Calculated properties

* trigonal Te (P3121), -1% biaxial strain in the (0001) plane: DFT (PBEsol) (remark: without LO-TO splitting) top zone-centre optical mode 125 1/cm [experimental value: unstrained Te (crystalline tellurium, P3121): highest zone-centre phonon = 142 cm⁻¹ (Raman scattering)]
* Co6SnGeSi (P-6): MACE-MPA-0 (machine-learned potential) (remark: without LO-TO splitting) top zone-centre optical mode 362 1/cm
* cubic BaF2, uniaxially strained by +1.6% along [111], zero transverse strain: DFT (PBE) (remark: without LO-TO splitting) top zone-centre optical mode 225 1/cm [experimental value: unstrained BaF2 (fluorite, Fm-3m): highest zone-centre phonon = 240.9 cm⁻¹ (single crystal, 300 K, Raman spectroscopy)]
* MgCuO2 (R-3m): DFT (PBE) (remark: without LO-TO splitting) top zone-centre optical mode 476 1/cm
* BaO (P63/mmc): DFT (PBE) (remark: without LO-TO splitting) top zone-centre optical mode 241 1/cm [experimental value: BaO (Fm-3m): highest zone-centre phonon = 146 cm⁻¹ (infrared TO mode)]
* AlGeSiO6 (P2): MACE-MPA-0 (machine-learned potential) (remark: without LO-TO splitting) top zone-centre optical mode 1028 1/cm
* La2NP (R-3m): DFT (PBE) (remark: without LO-TO splitting) top zone-centre optical mode 346 1/cm
* AlCuF4 (Cmmm): PBE+D3(BJ) (remark: without LO-TO splitting) top zone-centre optical mode 634 1/cm
* wurtzite InN: PET-OMAD-S (machine-learned potential) (remark: without LO-TO splitting) top zone-centre optical mode 554 1/cm [experimental value: InN (F-43m): highest zone-centre phonon = 457 cm⁻¹ (film, Raman scattering)]
* In3Ni (P63/mmc): PET-OMat-S (machine-learned potential) (remark: doubtful: it relaxed to a cell whose proportions differ from the given one's by over 8%; without LO-TO splitting) top zone-centre optical mode 185 1/cm
* Zr5PbBa4O15 (Cmmm): MACE-MPA-0 (machine-learned potential) (remark: without LO-TO splitting) top zone-centre optical mode 737 1/cm
* hexagonal close-packed Ru, (0001) biaxial strain, ε_∥ = +1%, ε_⊥ = 0: PET-OMat-S (machine-learned potential) (remark: without LO-TO splitting) top zone-centre optical mode 237 1/cm
* PbCdSeTe (P3m1): r2SCAN meta-GGA (remark: without LO-TO splitting) top zone-centre optical mode 167 1/cm
* β-Sn3N4 (P63/m): PET-OMAD-S (machine-learned potential) (remark: without LO-TO splitting) top zone-centre optical mode 755 1/cm
* Ga5InPAs5 (Cm): MACE-MPA-0+D3(BJ) (machine-learned potential) (remark: without LO-TO splitting) top zone-centre optical mode 342 1/cm
* WTe2, two-dimensional structure, strained +1% along both in-plane axes: Stillinger-Weber (force field) (remark: without LO-TO splitting) top zone-centre optical mode 264 1/cm
* 4H-Ge (P63/mmc): DFT-LDA (remark: without LO-TO splitting) top zone-centre optical mode 297 1/cm [experimental value: Ge (diamond type, Fd-3m): highest zone-centre phonon = 301 cm⁻¹ (Raman scattering)]
* α-CsCl: DFT (PBEsol) (remark: without LO-TO splitting) top zone-centre optical mode 93 1/cm [experimental value: CsCl (Pm-3m): highest zone-centre phonon = 101 cm⁻¹ (film, far-infrared transmission)]
* Pt2Co3Fe5 (P4/mmm): MACE-MPA-0 (machine-learned potential) (remark: without LO-TO splitting) top zone-centre optical mode 256 1/cm
* ordered In0.5Ga0.5Sb (P3m1), sheared by +4.5% between the [11-20] and [1-100] axes: DFT (PBEsol) (remark: without LO-TO splitting) top zone-centre optical mode 205 1/cm
* ordered Zr0.5Ti0.5O2 (Pnc2): DFT (PBEsol) (remark: without LO-TO splitting) top zone-centre optical mode 782 1/cm [experimental value: Zr0.5Ti0.5O2 (zirconium titanate, Zr/Ti disordered, Pbcn): highest zone-centre phonon = 790 cm⁻¹ (powder, Raman spectroscopy)]
* CuPb4Se4S4 (R3m): PET-MAD-S 1.6 (machine-learned potential) (remark: without LO-TO splitting) top zone-centre optical mode 290 1/cm
* cubic SnSrO3 (Pm-3m), at p = 5 GPa: PET-OMat-S (machine-learned potential) (remark: without LO-TO splitting) top zone-centre optical mode 701 1/cm
* Ru2LaGe2 (I4/mmm): MACE-MPA-0 (machine-learned potential) (remark: without LO-TO splitting) top zone-centre optical mode 254 1/cm